Compound; Symmetry; Case; Functional; Remark; Electronic density of states near the Fermi level (within about 0.4 eV) [states/eV per atom]; Spin polarization near E_F [%]; Maximum atom-resolved spin moment [Bohr magnetons]; Strain energy [meV per atom]; Tension-positive uniaxial stress [GPa]; experimental value
Ni2Mo3O8; #186; -1% strain applied along the [0001] axis; DFT (r2SCAN); doubtful: a label or description may not fit the structure that was computed; 0.268; -61.22; 1.645; 0.731; -1.715; unstrained Ni2Mo3O8 (hexagonal, polar honeycomb M2Mo3O8 type, P63mc): ordered moment 1.47 μB (single crystal, for Ni, 2 K, single-crystal neutron diffraction)